Q: What does r2SCAN give for CdHf2O5 (space group Cc)?
A: The K_0 is 170 GPa.

Task: estimate the r2SCAN result for Co2MnO5(OH) (space group Pmn21).
Answer: K_0 225 GPa

Task: estimate the r2SCAN result for LaFe2GeC (space group Cmcm).
Answer: K_0 107 GPa

Task: estimate the r2SCAN result for Li2PtH6 (space group Fm-3m).
Answer: K_0 33 GPa

Task: estimate the r2SCAN+U result for VO2 (space group C2/c).
Answer: K_0 114 GPa
Measurements on VO2 (monoclinic M1, P21/c) find a bulk modulus of 194 GPa (single crystal, 300 K, single-crystal XRD equation of state).

Task: estimate the r2SCAN result for ordered Ge0.5Si0.5O2 (space group P2/c).
Answer: K_0 294 GPa

Q: What does r2SCAN give for Li7VAl7Si8 (space group F-43m)?
A: The K_0 is 66 GPa.

Task: estimate the r2SCAN+rVV10 result for monoclinic TaTe2 (space group C2/m).
Answer: K_0 41 GPa